{"formula": "KAlTe2", "sg": "I4/mcm", "xc": "PET-OMat-S+D3(BJ) (machine-learned potential)", "V/N [A^3/atom]": 31.0}
{"formula": "Cd2SeTe", "sg": "P3m1", "case": "(11-20) surface, 6.7 Å film", "xc": "HSE06@PBE", "CBM depth below vacuum [eV]": 3.63}
{"formula": "PbPdSr4 (1 0 0)", "sg": "Pmn21, no. 31", "case": "8.0 Å film", "xc": "DFT-PBE", "ionisation energy [eV]": 2.70}
{"formula": "LiMgPdHg", "sg": "F-43m", "xc": "PET-OMat-S (machine-learned potential)", "isotropic shear modulus μ (Hill approximation) [GPa]": 14.29, "VRH Young's modulus [GPa]": 40.14, "elastic modulus C11 [GPa]": 72.06, "elastic modulus C12 [GPa]": 69.01, "elastic modulus C44 [GPa]": 40.61, "Voigt-Reuss-Hill Poisson ratio ν_VRH": 0.405}
{"formula": "Zr2GeSiO8", "sg": "I-4, no. 82", "case": "neutral Zr vacancy (site 1 of 2), 24-atom cell", "xc": "DFT-PBEsol", "total magnetization of the cell [μB]": 3.998, "largest atomic spin magnetic moment [μB]": 0.499}
{"formula": "NbAs2", "sg": "C2/m", "case": "(100) surface, 12.1 Å film", "xc": "DFT (LDA)", "mean density of states in a window of roughly ±0.2 eV centred on EF [states/eV per atom]": 0.467}
{"formula": "In2Ga3As3Sb2", "sg": "Cm", "case": "neutral Sb-on-In antisite (next to 1 As and 3 Sb), 30-atom cell, from the pure elements", "xc": "DFT-PBEsol", "E_form [eV]": 1.27}
{"formula": "CsSbF6 (11-20)", "sg": "R-3, no. 148", "case": "3.8 Å film", "xc": "optB88-vdW", "ionisation energy [eV]": 9.42}
{"formula": "Ge2Sc2Te5", "sg": "P-3m1, no. 164", "case": "Hg substituting for Sc, 1 in 8", "xc": "rev-vdW-DF2", "unit cell dimension a [Å]": 4.176, "c lattice constant [Å]": 17.15, "average of the 6 shortest interatomic distances from the doping site [Å]": 3.338, "volume change per atom [%]": 0.833}
{"formula": "C54 TiSi2 (0 0 1)", "sg": "Fddd, no. 70", "case": "10.6 Å film", "xc": "DFT-r2SCAN", "remark": "doubtful: it includes the strain energy of another functional's geometry", "surface energy per unit area [J/m^2]": 1.99}
{"formula": "LaB6", "sg": "Pm-3m", "case": "(110) surface, 8.8 Å film", "xc": "DFT-PBEsol", "E_vac − EF [eV]": 5.02, "observed": "work function = 2.5 eV (single crystal, (110) face)"}
{"formula": "ordered InP0.5Sb0.5", "sg": "R3m, no. 160", "xc": "PET-OMat-S (machine-learned potential)", "V/N [A^3/atom]": 31.4}
{"formula": "Sn2CdO3", "sg": "Cm, no. 8", "xc": "DFT-PBEsol", "calculated band gap Eg [eV]": 0.87}
{"formula": "Ga3AlAs4", "sg": "Cm", "case": "(010) surface, 6.1 Å film", "xc": "DFT-PBEsol", "remark": "doubtful: it includes the strain energy of another functional's geometry", "surface energy per unit area [J/m^2]": 0.67}
{"formula": "AlInCdO4 (11-20)", "sg": "R3m, no. 160", "case": "6.7 Å film", "xc": "PW91", "remark": "doubtful: it includes the strain energy of another functional's geometry", "surface energy per unit area [J/m^2]": 0.88}
{"formula": "B19 IrMo", "sg": "Pmma, no. 51", "xc": "DFT-PBE", "V/N [A^3/atom]": 15.0, "observed": "volume = 14.64 Å³/atom (diffraction)"}